Within HSE, Bi2Zr2O7 (space group Fd-3m) is found to have a calculated smallest valence-to-conduction band separation at the same k-point of 4.03 eV, a calculated E_gap with SO coupling of 3.45 eV and a calculated lowest direct bandgap including spin-orbit interaction of 3.48 eV. As measured, Bi2Zr2O7 (defect fluorite, Fm-3m) has a band gap of 2.27 eV (powder, UV-Vis-NIR diffuse reflectance). pyrite-type MgTe2 (space group Pa-3) was studied in r2SCAN+rVV10, where its smallest tellurium–tellurium separation d_min equals 2.76 Å and its minimum magnesium–tellurium bond distance d_min equals 2.95 Å. Within r2SCAN shifted to the HSE06 gap, Ho4Si2O7S3 (space group I4_1/amd) is found to have a refractive index in the long-wavelength limit of 2.16, an electronic contribution to the dielectric constant of 4.67, a n at 589 nm of 2.23, a long-wavelength refractive-index anisotropy of 0.005, a Δn(589 nm) of 0.008 and a ν_d of 23. C10H8Br2N2Zn (space group C2/c) was studied in r2SCAN+rVV10, where its mean N Bader volume equals 13.7 Å³, its mean H Bader volume equals 6.5 Å³, its mean Zn Bader volume equals 13.3 Å³, its mean C Bader volume equals 10.7 Å³ and its mean Br Bader volume equals 41.1 Å³.